DFT results

Task: estimate the LDA result for ZB gallium monoarsenide (uniaxial strain ∥ [110]: +1.6%).
Answer: volume 22.4 Å3/atom
Experimentally, unstrained GaAs (F-43m) has a volume of 22.59 Å³/atom (diffraction).

Q: What does PBEsol give for L12-ordered Au<sub>3</sub>Cu?
A: The volume is 15.7 Å3/atom.
Experiment gives Au3Cu (Pm-3m) a volume of 15.58 Å³/atom (diffraction).